PBEsol gives Sc2InN3 [C2/m, monoclinic] a lattice constant a of 10.17 Å, a lattice constant b of 4.534 Å, a lattice constant c of 6.424 Å, a density of 5.844 g/cm³, a mean distance to the nearest neighbour of 2.236 Å and a β of the conventional cell of 108.9 °.
PBEsol predicts that SrScSn2Si2 [Amm2, orthorhombic] ((001)-plane biaxial strain: -0.5%) has a lattice constant a of 6.342 Å, a lattice constant b of 4.187 Å, a lattice constant c of 10.23 Å, a density of 5.212 g/cm³, a mean distance to the nearest neighbour of 2.871 Å and a shortest distance from Sn to its first shell of neighbours of 2.834 Å.
PBE gives MoN [P63/mmc] (-1.5% uniaxial strain along [0001]) a lattice constant a of 2.872 Å, a lattice constant c of 11.24 Å, a density of 9.098 g/cm³, a mean distance to the nearest neighbour of 2.159 Å, a shortest distance from N to its first shell of neighbours of 2.144 Å and a longest distance from N to its first shell of neighbours of 2.203 Å. Experiment gives unstrained MoN (hexagonal) a density of 9.2 g/cm³ (298 K).
PBE+U predicts that YCoWO6 [P-31c, trigonal] has a lattice constant a of 5.043 Å and a lattice constant c of 9.914 Å.
PBE predicts that WRu3O8 [Cmmm, orthorhombic] has a lattice constant a of 6.658 Å, a lattice constant b of 6.763 Å, a lattice constant c of 5.820 Å, a density of 7.794 g/cm³ and a mean distance to the nearest neighbour of 1.948 Å.
r2SCAN predicts that Hf5NbC6 [C2/m, monoclinic] ((001)-plane biaxial strain: +1%) has a lattice constant a of 17.09 Å, a lattice constant b of 3.288 Å, a lattice constant c of 5.621 Å, a density of 11.81 g/cm³, a mean distance to the nearest neighbour of 2.300 Å and a shortest distance from C to its first shell of neighbours of 2.279 Å.
PBE predicts that LaNiAs [P63/mmc] has a lattice constant a of 4.186 Å and a lattice constant c of 16.34 Å. In the lab, it shows a = 4.162, c = 16.361 Å (X-ray diffraction).
PBE predicts that CuGaAsCl [I2_12_12_1, orthorhombic] (P = 4 GPa) has a lattice constant a of 5.643 Å, a lattice constant b of 5.833 Å, a lattice constant c of 10.29 Å, a density of 4.779 g/cm³, a mean distance to the nearest neighbour of 2.360 Å and a shortest distance from As to its first shell of neighbours of 2.320 Å.
PBEsol predicts that Ba2Ag2CSe [P-6m2] (at 1 GPa) has a lattice constant a of 4.337 Å, a lattice constant c of 8.794 Å, a density of 6.739 g/cm³, a mean distance to the nearest neighbour of 2.709 Å, a shortest distance from C to its first shell of neighbours of 2.504 Å and a longest distance from C to its first shell of neighbours of 2.504 Å.
PBE gives ZnSiN2 [P3m1] (+2% uniaxial strain along [0001]) a lattice constant a of 3.066 Å, a lattice constant c of 5.371 Å, a density of 4.615 g/cm³, a mean distance to the nearest neighbour of 1.800 Å, a shortest distance from Si to its first shell of neighbours of 1.670 Å and a longest distance from Si to its first shell of neighbours of 1.670 Å.
PBEsol predicts that LiPd7 [Fm-3m] has a lattice constant a of 7.691 Å, a density of 10.98 g/cm³ and a mean distance to the nearest neighbour of 2.719 Å.
r2SCAN predicts that ordered In0.75Al0.25N [Pm, monoclinic] ((001)-plane biaxial strain: +3%) has a lattice constant a of 5.724 Å, a lattice constant b of 3.520 Å, a lattice constant c of 5.835 Å, a density of 6.038 g/cm³, a mean distance to the nearest neighbour of 2.043 Å and a shortest distance from N to its first shell of neighbours of 1.907 Å.
PBE+D3(BJ) predicts that Mo2Re2S5Se3 [Cm] (+1.2% biaxial strain in the (100) plane) has a lattice constant a of 25.15 Å, a lattice constant b of 3.194 Å, a lattice constant c of 5.564 Å, a density of 7.313 g/cm³, a mean distance to the nearest neighbour of 2.425 Å and a shortest distance from Se to its first shell of neighbours of 2.505 Å.
PBEsol gives NbGeSb [P4/nmm, tetragonal] (uniaxial [110] strain of +1.5%) a lattice constant a of 3.724 Å, a lattice constant c of 8.161 Å, a density of 8.429 g/cm³, a mean distance to the nearest neighbour of 2.734 Å, a shortest distance from Ge to its first shell of neighbours of 2.613 Å and a longest distance from Ge to its first shell of neighbours of 2.736 Å.
rev-vdW-DF2 gives GeSi4C4Sn [R3m] a lattice constant a of 3.092 Å, a lattice constant c of 48.62 Å, a density of 4.354 g/cm³ and a mean distance to the nearest neighbour of 1.986 Å.
PBE predicts that PdNi3Si4 [Pm] (-1% biaxial strain in the (100) plane) has a lattice constant a of 5.371 Å, a lattice constant b of 3.337 Å, a lattice constant c of 5.737 Å, a density of 6.376 g/cm³, a mean distance to the nearest neighbour of 2.317 Å and a shortest distance from Si to its first shell of neighbours of 2.256 Å.